Computed values

formula	symmetry	system	theory	result	lab value
AsLaP₂	C2/m	-1.5% biaxial strain in the (010) plane	GGA-PBEsol	lattice constant a 8.945 Å; lattice constant b 7.404 Å; lattice constant c 5.304 Å; density 5.642 g/cm³; mean distance to the nearest neighbour 2.481 Å; shortest distance from P to its first shell of neighbours 2.256 Å	-
AlAs₂Ga₃Sb₂	Pmm2	+1% biaxial strain in the (100) plane	r²SCAN	lattice constant a 4.165 Å; lattice constant b 8.458 Å; lattice constant c 11.90 Å; density 4.989 g/cm³; mean distance to the nearest neighbour 2.553 Å; shortest distance from Al to its first shell of neighbours 2.493 Å	-
HgP₆Sn₃Zn₂	P4̄m2	+1% biaxial strain in the (110) plane	GGA-PBE	lattice constant a 4.085 Å; lattice constant c 17.59 Å; density 4.942 g/cm³; mean distance to the nearest neighbour 2.489 Å; shortest distance from Zn to its first shell of neighbours 2.414 Å; longest distance from Zn to its first shell of neighbours 2.415 Å	-
CdInO₄Sc	Imma	+1.5% uniaxial strain along [100]	GGA-PBE	lattice constant a 6.570 Å; lattice constant b 6.540 Å; lattice constant c 9.165 Å; density 5.670 g/cm³; mean distance to the nearest neighbour 2.171 Å; shortest distance from In to its first shell of neighbours 2.206 Å	-
SSeZr	-	sheet	r²SCAN	lattice constant a 3.751 Å; lattice constant b 6.491 Å; mean distance to the nearest neighbour 2.603 Å; height between the outermost atoms 3.181 Å	-
Fe2PtNi9	P4/mmm	-	LDA	lattice constant a 3.498 Å; lattice constant c 10.42 Å; density 10.87 g/cm³; mean distance to the nearest neighbour 2.427 Å	-
cubic Ge₂In₂O₇	-	at 4 GPa	GGA-PBEsol	lattice constant a 9.707 Å; density 7.071 g/cm³; mean distance to the nearest neighbour 1.942 Å; shortest distance from Ge to its first shell of neighbours 1.882 Å; longest distance from Ge to its first shell of neighbours 1.882 Å; change in volume -1.787 %	-
C14 Mn₂Ti	-	-	GGA-PBE	lattice constant a 4.738 Å; lattice constant c 7.815 Å; density 6.897 g/cm³; mean distance to the nearest neighbour 2.474 Å	a = 4.832, c = 7.93 Å (C14)
ilmenite-type MnO₃Ti	-	-1.5% biaxial strain in the (0001) plane	GGA-PBEsol	lattice constant a 5.002 Å; lattice constant c 14.29 Å; density 4.854 g/cm³; mean distance to the nearest neighbour 1.911 Å; shortest distance from Ti to its first shell of neighbours 1.878 Å; longest distance from Ti to its first shell of neighbours 2.075 Å	unstrained MnO3Ti (hexagonal, R-3): density = 4.55 g/cm³ (298 K); unstrained MnO3Ti (ilmenite, R-3): a = 5.137 Å (298 K)
In4GaAsSb4	R3m	-	GGA-PBE	lattice constant a 4.573 Å; lattice constant c 56.04 Å; density 5.356 g/cm³; mean distance to the nearest neighbour 2.761 Å	-
HfSn3O8	Fmm2	at 3 GPa	GGA-PBEsol	lattice constant a 6.342 Å; lattice constant b 14.68 Å; lattice constant c 14.58 Å; density 3.243 g/cm³; mean distance to the nearest neighbour 1.903 Å; mean distance from the Sn site to its 4 nearest neighbours 1.910 Å	-
Ge₃LaRh	I4mm	-1.5% biaxial strain in the (110) plane	r²SCAN	lattice constant a 4.434 Å; lattice constant c 9.927 Å; density 7.828 g/cm³; mean distance to the nearest neighbour 2.572 Å; shortest distance from La to its first shell of neighbours 3.198 Å; longest distance from La to its first shell of neighbours 3.545 Å	unstrained Ge3LaRh (I4mm): a = 4.423 Å (single crystal, 300 K, single-crystal X-ray diffraction)
CuRh	Pmma	-	GGA-PBE	lattice constant a 4.341 Å; lattice constant b 2.687 Å; lattice constant c 4.556 Å; density 10.40 g/cm³; mean distance to the nearest neighbour 2.605 Å; shortest distance from Cu to its first shell of neighbours 2.597 Å	-
Co₂Ni₂Pt	R3m	+1.2% biaxial strain in the (11-20) plane	GGA-PBEsol	lattice constant a 2.587 Å; lattice constant c 30.92 Å; density 12.08 g/cm³; mean distance to the nearest neighbour 2.467 Å; shortest distance from Ni to its first shell of neighbours 2.464 Å; longest distance from Ni to its first shell of neighbours 2.677 Å	-
KLaO₆Ti₂	Fm3̄m	-	GGA-PBEsol	lattice constant a 7.773 Å; density 5.229 g/cm³; mean distance to the nearest neighbour 2.104 Å	-
O₈SnTi₃	C2/m	+1.2% biaxial strain in the (001) plane	LDA	lattice constant a 9.297 Å; lattice constant b 6.053 Å; lattice constant c 4.543 Å; density 5.069 g/cm³; mean distance to the nearest neighbour 1.953 Å; shortest distance from Sn to its first shell of neighbours 2.028 Å	-
Na6SiWO8	P2	-0.5% biaxial strain in the (100) plane	GGA-PBEsol	lattice constant a 5.284 Å; lattice constant b 6.594 Å; lattice constant c 5.591 Å; density 4.263 g/cm³; mean distance to the nearest neighbour 1.950 Å; shortest distance from W to its first shell of neighbours 1.850 Å	-
α-quartz SiO2	P3121	+2.25% biaxial strain in the (0001) plane	GGA-PBEsol	lattice constant a 5.070 Å; lattice constant c 5.436 Å; density 2.473 g/cm³; mean distance to the nearest neighbour 1.622 Å; shortest distance from Si to its first shell of neighbours 1.622 Å; longest distance from Si to its first shell of neighbours 1.624 Å	unstrained SiO2 (α-quartz (low quartz), P3121): density = 2.65 g/cm³; unstrained SiO2 (α-quartz, P3121): a = 4.914, c = 5.406 Å (300 K)
AlInO₃	P6₃/mmc	-	GGA-PBEsol	lattice constant a 3.254 Å; lattice constant c 11.90 Å; density 5.777 g/cm³; mean distance to the nearest neighbour 1.940 Å; shortest distance from O to its first shell of neighbours 1.879 Å; longest distance from O to its first shell of neighbours 1.884 Å	-
zinc-blende BP	-	-	GGA-PBE	lattice constant a 4.547 Å; density 2.953 g/cm³; mean distance to the nearest neighbour 1.969 Å	a = 4.538 Å (zincblende, 298 K), density = 2.9 g/cm³ (cubic, 298 K)
Al₂GaIn₂N₅	R3m	-1.2% biaxial strain in the (0001) plane	GGA-PBEsol	lattice constant a 3.237 Å; lattice constant c 40.84 Å; density 5.690 g/cm³; mean distance to the nearest neighbour 1.937 Å; shortest distance from Al to its first shell of neighbours 1.860 Å; longest distance from Al to its first shell of neighbours 1.954 Å	-
pretulite (O₄PSc)	-	+1% biaxial strain in the (001) plane	GGA-PBEsol	lattice constant a 6.651 Å; lattice constant c 5.755 Å; density 3.651 g/cm³; mean distance to the nearest neighbour 1.652 Å; shortest distance from P to its first shell of neighbours 1.547 Å; longest distance from P to its first shell of neighbours 1.547 Å	unstrained O4PSc (pretulite, I41/amd): density = 3.71 g/cm³ (calculated from X-ray cell); unstrained O4PSc (tetragonal, I41/amd): a = 6.578, c = 5.796 Å
ordered Ga₀.₅Al₀.₅N	P4/mmm	-1% uniaxial strain along [001]	GGA-PBE	lattice constant a 2.963 Å; lattice constant c 4.138 Å; density 5.701 g/cm³; mean distance to the nearest neighbour 2.069 Å; shortest distance from Ga to its first shell of neighbours 2.069 Å; longest distance from Ga to its first shell of neighbours 2.095 Å	-
CaCoO₆Si₂ pyroxene	-	-	GGA-PBEsol	lattice constant a 9.871 Å; lattice constant b 8.840 Å; lattice constant c 5.187 Å; density 3.824 g/cm³; mean distance to the nearest neighbour 1.737 Å; β of the conventional cell 105.4 °	a = 9.806, b = 8.952, c = 5.245 Å (powder X-ray diffraction, on the paper's own axes)
YSc4InN6	Cm	-4.5% uniaxial strain along [010]	r²SCAN	lattice constant a 10.42 Å; lattice constant b 4.405 Å; lattice constant c 6.609 Å; density 5.400 g/cm³; mean distance to the nearest neighbour 2.201 Å; shortest distance from N to its first shell of neighbours 2.186 Å	-
tetradymite-type Sb₂SeTe₂	R3̄m	-0.75% biaxial strain in the (0001) plane	PBE+D3(BJ)	lattice constant a 4.157 Å; lattice constant c 29.55 Å; density 6.510 g/cm³; mean distance to the nearest neighbour 2.980 Å; shortest distance from Te to its first shell of neighbours 2.978 Å; longest distance from Te to its first shell of neighbours 2.978 Å	unstrained Sb2SeTe2 (tetradymite type, R-3m): a = 4.188, c = 29.937 Å
HfO₄W	Cmmm	-0.5% biaxial strain in the (001) plane	r²SCAN	lattice constant a 6.733 Å; lattice constant b 6.893 Å; lattice constant c 3.077 Å; density 9.915 g/cm³; mean distance to the nearest neighbour 2.024 Å; shortest distance from W to its first shell of neighbours 1.992 Å	-
MgAl2PbO6	P4/mmm	at 1.5 GPa	r²SCAN	lattice constant a 3.687 Å; lattice constant c 7.468 Å; density 6.240 g/cm³; mean distance to the nearest neighbour 1.988 Å; mean distance from the Mg site to its 12 nearest neighbours 2.577 Å	-
brannerite-type ZnV2O6	C2/m	-3.6% uniaxial strain along [010]	r²SCAN	lattice constant a 9.443 Å; lattice constant b 3.371 Å; lattice constant c 6.781 Å; density 4.349 g/cm³; mean distance to the nearest neighbour 1.739 Å; shortest distance from V to its first shell of neighbours 1.668 Å	ZnV2O6 (monoclinic ambient phase, C2/m): a = 9.265, b = 3.524, c = 6.589 Å (300 K, powder XRD, on the paper's own axes); unstrained ZnV2O6 (C2): density = 4350 kg/m³
Sc5InN6	C2/m	+0.8% biaxial strain in the (001) plane	GGA-PBE	lattice constant a 16.81 Å; lattice constant b 3.250 Å; lattice constant c 5.556 Å; density 4.920 g/cm³; mean distance to the nearest neighbour 2.246 Å; shortest distance from N to its first shell of neighbours 2.212 Å	-
AlC₂InTi₄	P6̄m2	-	GGA-PBEsol	lattice constant a 3.075 Å; lattice constant c 13.83 Å; density 5.240 g/cm³; mean distance to the nearest neighbour 2.306 Å; shortest distance from C to its first shell of neighbours 2.092 Å; longest distance from C to its first shell of neighbours 2.107 Å	-
wurtzite ClCu	-	-	GGA-PBEsol	lattice constant a 3.720 Å; lattice constant c 6.193 Å; density 4.431 g/cm³; mean distance to the nearest neighbour 2.275 Å; shortest distance from Cu to another atom 2.275 Å	a = 3.91, c = 6.42 Å (high-temperature form, above 412 C); ClCu (nantokite, F-43m): density = 4.138 g/cm³ (298 K, X-ray density)